## MnNi3Al2 (P4/mmm)
r2SCAN meta-GGA results
remark: the magnetic order is undecided
largest atomic moment: 3.74 μB
magnetisation: 0.00 T
size of the spin polarisation at Fermi level: 0.00 %
lead of parallel spins over the best other order: -2 meV per magnetic atom

## Mo3C2H (P-6m2, No. 187)
r2SCAN meta-GGA results
shear modulus: 209 GPa
Young's modulus: 516 GPa

## Li4Mn2(CO3)3(O2)3 (R3c, No. 161)
r2SCAN+U results
largest atomic moment: 2.62 μB
magnetisation: 0.00 T
lead of parallel spins over the best other order: -45 meV per magnetic atom

## GeN (P-1, No. 2)
r2SCAN meta-GGA results
magnetic moment: 0.00 μB per atom

## NiAs-type manganese monoantimonide (P63/mmc, No. 194)
r2SCAN meta-GGA results
volume: 21.6 Å³ per atom
experiment: volume = 21.42 Å³/atom (diffraction)

## Ra2PbMoO6 (C2/m, No. 12)
HSE06 hybrid DFT results
computed least direct gap: 2.40 eV
density: 8.56 g/cm³
energy above competing phases: 78 meV/atom

## SrCa2Be6Al3P9 (P63, No. 173)
HSE06 hybrid DFT results
computed band gap: 1.01 eV

## KBa5Fe7O16 (I-4)
r2SCAN+U results
shear modulus: 28 GPa
Young's modulus: 74 GPa

## Sn2VO6 (Pmn21)
r2SCAN+U+rVV10 results
density: 6.30 g/cm³
energy above competing phases: 23 meV/atom

## CaFe2O3 (Pmmn, No. 59)
PBEsol+DMFT at 600 K, paramagnetic results
largest instantaneous local moment along one axis by DMFT: 3.85 μB
paramagnet's largest lasting local moment along one axis by DMFT: 3.82 μB
gap of the paramagnet by DMFT: 1.7 eV

## Ti3N (P-31c, No. 163)
r2SCAN meta-GGA results
shear modulus: 91 GPa
Young's modulus: 230 GPa

## BaCO3 (barium carbonate) (Pmmn, No. 59), (1 1 1) surface
r2SCAN meta-GGA results
surface energy: 0.51 J/m²

## Ni3MnFe2O8 (Imma, No. 74)
r2SCAN+U results
shear modulus: 74 GPa
Young's modulus: 196 GPa

## FeCN3H6S2 (P-1, No. 2)
r2SCAN+rVV10 results
density: 1.96 g/cm³
energy above competing phases: 7 meV/atom
cohesive energy: 4.00 eV/atom

## RhSb (Pnma)
r2SCAN meta-GGA results
density: 10.01 g/cm³
energy above competing phases: -54 meV/atom
cohesive energy: 4.52 eV/atom
states at Fermi level: 0.37 per eV per atom
experiment: density = 10.27 g/cm³ (MnP type, bracketed value, consistent with X-ray cell)

## CsRb3CaCr3Br6Cl6 (P1, No. 1)
r2SCAN+rVV10 results
density: 3.67 g/cm³
energy above competing phases: 18 meV/atom
cohesive energy: 3.51 eV/atom

## Mg2PdF6 (P-31m)
PBEsol with ACBN0's U's results
mean U of the most electronegative anion's p shell by ACBN0: 11.60 eV

## Sc12Ni5In (Immm, No. 71)
r2SCAN meta-GGA results
volume: 19.7 Å³ per atom

## MnCoAl2 (P4/mmm, No. 123)
r2SCAN meta-GGA results
magnetic moment: 0.50 μB per atom

## Cs3AgI2 (P-3m1, No. 164)
r2SCAN meta-GGA results
volume: 56.9 Å³ per atom

## SnMo2Se5 (P1)
r2SCAN+rVV10 results
magnetic moment: 0.00 μB per atom

## Al2O3 (P2/m), (10-1) surface
r2SCAN meta-GGA results
surface energy: 0.96 J/m²
experiment: Al2O3 (phase not stated): mean surface energy = 0.905 J/m² (face)

## FeInO3 (R3m, No. 160)
r2SCAN+U results
computed least direct gap: 2.00 eV

## MnScThO5 (C2/m, No. 12)
r2SCAN+U results
density: 6.70 g/cm³
energy above competing phases: 64 meV/atom